formula  symmetry  case  functional  result  lab value
WTaSTe3  P3m1  -  rev-vdW-DF2  a 3.491 Å; lattice constant c 13.66 Å; density 8.979 g cm⁻³; average nearest-neighbour interatomic distance 2.672 Å; shortest center-to-vertex distance in the S coordination polyhedron 2.471 Å; longest S–X distance (X = first-shell neighbor) 2.471 Å  -
MgSnO2  #99  -  rev-vdW-DF2  a 3.868 Å; lattice constant c 4.800 Å; density 4.046 g cm⁻³; average nearest-neighbour interatomic distance 2.056 Å  -
ilmenite-type MgTiO3  -  ε_biax = -2% in the (0001) plane  PBE  a 4.994 Å; lattice constant c 14.21 Å; density 3.901 g cm⁻³; average nearest-neighbour interatomic distance 1.896 Å; shortest center-to-vertex distance in the Ti coordination polyhedron 1.860 Å; longest Ti–X distance (X = first-shell neighbor) 1.860 Å  unstrained MgTiO3 (geikielite, ilmenite type, R-3): a = 5.054, c = 13.898 Å (299 K, X-ray diffraction); unstrained MgTiO3 (hexagonal, R-3): density = 3.85 g/cm³ (298 K)
ordered Cd0.5Hg0.5O  #123  ε_biax = +1.5% in the (001) plane  PBE  a 3.495 Å; lattice constant c 4.755 Å; density 9.865 g cm⁻³; average nearest-neighbour interatomic distance 2.377 Å; shortest center-to-vertex distance in the Cd coordination polyhedron 2.377 Å; longest Cd–X distance (X = first-shell neighbor) 2.471 Å  -
W6Mo  Fmmm  +0.75% uniaxial strain along [010]  PBEsol  a 3.144 Å; unit-cell parameter b 4.483 Å; lattice constant c 31.14 Å; density 18.14 g cm⁻³; average nearest-neighbour interatomic distance 2.721 Å; shortest center-to-vertex distance in the W coordination polyhedron 2.715 Å  -
BiCrO3  #99  6 GPa  PBEsol  a 3.797 Å; lattice constant c 3.932 Å; density 9.051 g cm⁻³; average nearest-neighbour interatomic distance 1.994 Å; mean Cr-site bond distance (CN = 5) 1.909 Å  BiCrO3 (perovskite, C2/c) at ambient pressure: density = 8.715 g/cm³ (from unit-cell volume)
inverse spinel Fe3O4  -  -  PBEsol  a 8.266 Å; density 5.445 g cm⁻³; average nearest-neighbour interatomic distance 1.905 Å; shortest center-to-vertex distance in the O coordination polyhedron 1.855 Å; longest O–X distance (X = first-shell neighbor) 2.030 Å  a = 8.396 Å (inverse spinel), density = 5.2 g/cm³ (293 K)
TaMoP2Cl2  #187  4 GPa  PBE+D3(BJ)  a 3.051 Å; lattice constant c 12.20 Å; density 6.917 g cm⁻³; average nearest-neighbour interatomic distance 2.472 Å; shortest center-to-vertex distance in the P coordination polyhedron 2.441 Å; longest P–X distance (X = first-shell neighbor) 2.441 Å  -
AlN  F-43m  +0.75% biaxial strain in the (111) plane  PBEsol  a 4.395 Å; density 3.206 g cm⁻³; average nearest-neighbour interatomic distance 1.898 Å; shortest center-to-vertex distance in the N coordination polyhedron 1.898 Å; longest N–X distance (X = first-shell neighbor) 1.905 Å; strain component in the direction normal to (111) -0.274 %  unstrained AlN (hexagonal, P63mc): density = 3.255 g/cm³ (298 K); unstrained AlN (zincblende, F-43m): a = 4.37 Å
O3Br  -  2D form  PBE  a 9.479 Å; unit-cell parameter b 11.00 Å; thickness between the outermost atoms 2.421 Å  -
Ti2CN  #166  ε_biax = -3% in the (0001) plane  PBE  a 2.944 Å; lattice constant c 30.28 Å; density 5.337 g cm⁻³; average nearest-neighbour interatomic distance 2.104 Å; shortest center-to-vertex distance in the N coordination polyhedron 2.102 Å; longest N–X distance (X = first-shell neighbor) 2.135 Å  -
Mg2IrNiO6  #14  -  PBE+U  a 5.120 Å; unit-cell parameter b 5.312 Å; lattice constant c 9.123 Å; β angle of the conventional unit cell 123.9 °  -
tetragonal WO3  #130  8 GPa  PBEsol  a 5.104 Å; lattice constant c 7.697 Å; density 7.680 g cm⁻³; average nearest-neighbour interatomic distance 1.830 Å; shortest center-to-vertex distance in the O coordination polyhedron 1.771 Å; longest O–X distance (X = first-shell neighbor) 1.889 Å  WO3 (P21/c) at ambient pressure: density = 7.16 g/cm³ (crystalline, approximate); WO3 (P4/ncc) at ambient pressure: a = 5.288, c = 7.863 Å (diffraction)
ZnGePAs  #160  ε_biax = +1% in the (0001) plane  PBE  a 4.031 Å; lattice constant c 19.26 Å; density 4.484 g cm⁻³; average nearest-neighbour interatomic distance 2.417 Å; shortest center-to-vertex distance in the As coordination polyhedron 2.414 Å; longest As–X distance (X = first-shell neighbor) 2.416 Å  -
In3NPAs  #156  ε_biax = +1.5% in the (0001) plane  PBE  a 4.105 Å; lattice constant c 9.976 Å; density 5.297 g cm⁻³; average nearest-neighbour interatomic distance 2.419 Å; shortest center-to-vertex distance in the In coordination polyhedron 2.190 Å; longest In–X distance (X = first-shell neighbor) 2.680 Å  -
SrEu2In4Sn  #63  -  PBE+U  a 5.074 Å; unit-cell parameter b 11.92 Å; lattice constant c 16.53 Å  -